Calculated properties

PtZrS2Se2 (P3m1) / r²SCAN+rVV10 / density of states within about 0.4 eV of the Fermi level: 0.078 states/eV per atom
Cs4NaLiSb2Cl12 (I4/mmm) / PBE / hole mass (harmonic mean over directions): 0.341 m_e
SnGe4SeTe4 (Cm), neutral tin antisite on the germanium site (site 2 of 4), 30-atom simulation cell / LDA / calculated widest gap near the Fermi level: 0.510 eV / calculated gap between filled and empty levels: 0.510 eV
Ni (Fm-3m) / PBEsol / lattice constant a: 3.461 Å / density: 9.402 g/cm³ / mean distance to the nearest neighbour: 2.447 Å / shortest distance between two atoms: 2.447 Å; vs experiment: a = 3.524 Å (powder, standard reference value, from (222) reflection, X-ray diffraction), density 8.91 g/cm³ (300 K, bulk)
VCo2Sn (Fm-3m) / AM05 / net magnetic moment: 0.74 μB/atom; vs experiment: saturation moment per atom 0.3 μB (L2_1)
Al3InN4(11-20) surface (P3m1), 6.4 Å thick layer / LDA / ionization energy: 5.76 eV
BiInSe3 (C2/m), sheet, 1 layer / r²SCAN+D3(BJ) (remark: doubtful: it includes the strain energy of another functional's geometry) / formation energy: -0.50 eV/atom
B8 MgTe(10-10) surface, 18.3 Å thick layer / LDA / calculated band gap: 1.09 eV; vs experiment: bulk MgTe (phase not stated): band gap 3.5 eV (approximate value)
Pb2SnSe2Te (I4/mmm) / LDA / elastic constant C44: 14.87 GPa / Poisson's ratio (Hill average): 0.272 / longitudinal speed of sound in a polycrystal: 3.445 km/s / transverse speed of sound in a polycrystal: 1.928 km/s / elastic Debye temperature: 209.8 K
alpha-Ga2O3(0001) surface, 9.0 Å thick layer / LDA / electron affinity: 4.22 eV; vs experiment: Ga2O3 (C2/m): electron affinity 4 eV (approximate)
TiTaN2 (P-3m1) / AM05 / density of states within about 0.4 eV of the Fermi level: 0.542 states/eV per atom
Na2TaNbO6 (R3), neutral Nb vacancy, 40-atom cell, from the pure elements / AM05 (remark: doubtful: it includes the strain energy of another functional's geometry) / formation energy: 17.18 eV
CaMgO2 (R-3m), neutral native oxygen interstitial, 28-atom simulation cell / PBEsol / largest shift of a host atom: 0.822 Å
Y9Sc2InN12 (C2/m) / r²SCAN+rVV10 / calculated widest gap near the Fermi level: 0.876 eV / calculated gap between filled and empty levels: 0.876 eV
Al2TeS, 2D form / HSE06@PBE (remark: doubtful) / electron affinity: 3.48 eV
La2GeSi (Amm2), neutral La vacancy (15-fold site), 32-atom cell, from the pure elements / PBE / formation energy: 2.66 eV
Al3Ga2InP6 (Cm) / PBE+D4 / volume: 21.1 Å³/atom
GeSiO4 (P21/c), (010) surface, 8.7 Å film / PBE / surface energy: 0.82 J/m2
CdPb4STe4 (R3m) / PBEsol / formation energy: -0.38 eV/atom
InSc3N4(010) surface (P21/m), 4.9 Å thick layer / PBE / mean distance to the nearest neighbour: 2.104 Å / distance between the film's outermost nuclei: 3.334 Å / shortest distance between two atoms: 1.989 Å
fergusonite NbLaO4(010) surface, 11.4 Å thick layer / HSE06@PBE / calculated smallest direct gap: 5.682 eV; vs experiment: bulk NbLaO4 (monoclinic fergusonite, C2/c): band gap 4.35 eV (powder, UV-vis diffuse reflectance)
H2CuSO5 (P-1), 2D form, layer count 1 / LDA+U / net magnetic moment: 0.11 μB/atom
Zn3MgS2Te2 (P3m1) / PET-OMAD-S+D3(BJ) (machine-learned potential) / volume: 23.6 Å³/atom
Pt (Fm-3m), (001) surface, 7.9 Å film / PBE / work function: 5.67 eV; vs experiment: Pt (fcc, Fm-3m): work function 5.6 eV
In3AlAsSb3 (R3m) / PET-OMAD-S+D3(BJ) (machine-learned potential) / formation energy: -0.03 eV/atom
wakefieldite (VYO4) / LDA / volume: 12.7 Å³/atom; vs experiment: volume 13.28 Å³/atom (diffraction)
Sn3Si7 (R3m), arsenic on the silicon site (site 7 of 7), doped with 14.3% arsenic / PBEsol / lattice constant a: 4.158 Å / lattice constant c: 48.73 Å / mean distance from the doped site to its 4 nearest neighbours: 2.435 Å / change in volume per atom: 1.315 %
wurtzite AlP (P63mc) / LDA / calculated widest gap near the Fermi level: 1.845 eV / calculated gap between filled and empty levels: 1.845 eV; vs experiment: AlP (phase not stated): band gap 2.45 eV (approximate)
Zn5S2Te3(11-20) surface (R3m), 6.1 Å thick layer / PBEsol / mean distance to the nearest neighbour: 2.400 Å / distance between the film's outermost nuclei: 4.728 Å / shortest distance between two atoms: 2.250 Å
ScYN2 (C2) / PET-OMat-S+D3(BJ) (machine-learned potential) / shear modulus (Hill average): 134.7 GPa / Young's modulus (Hill average): 321.8 GPa
SrSi2 (P4132) / r2SCAN / formation energy: -0.43 eV/atom; vs experiment: SrSi2 (I41/amd): formation enthalpy -120.9 kJ/mol (298 K, Knudsen effusion mass spectrometry and weight loss)
FeB(001) surface (Pnma), 4.0 Å thick layer / LDA / net magnetic moment: 1.00 μB/atom